Computed values

Task: estimate the GGA-PBEsol result for AlBN₂ (space group #8) (-1.6% (100) biaxial strain).
Answer: theoretical energy gap 2.90 eV

Q: What does r²SCAN give for ZrTi₂Ba₃O₉ (space group #65) (-2.4% (001) biaxial strain)?
A: The theoretical energy gap is 2.51 eV.

Task: estimate the r²SCAN result for GaIn₂YN₄ (space group #139).
Answer: theoretical energy gap 0.53 eV

Q: What does GW (G0W0 from PBE) give for 2H-CuInO₂ (space group #194) (at p = 3 GPa)?
A: The theoretical energy gap is 1.43 eV.

Q: What does GGA-PBEsol give for V3Si (space group Fm-3m)?
A: The theoretical energy gap is 0.00 eV.
In the lab, V3Si (Pm-3n) shows a band gap of 0 eV (a metal, no gap).

Q: What does GGA-PBEsol give for LuScO₃ (space group #156)?
A: The theoretical energy gap is 3.67 eV.

Task: estimate the PBE+D3(BJ) result for ordered GaSe₀.₂₅S₀.₇₅ (space group #156).
Answer: theoretical energy gap 1.34 eV

Task: estimate the GGA-PBE result for MgZn3O4 (space group I-42m) (+1.5% biaxial strain in the (100) plane).
Answer: theoretical energy gap 1.21 eV
When Mg0.25Zn0.75O (alloy, wurtzite, P63mc) is measured, the band gap is 3.8 eV (film, 300 K, optical absorption).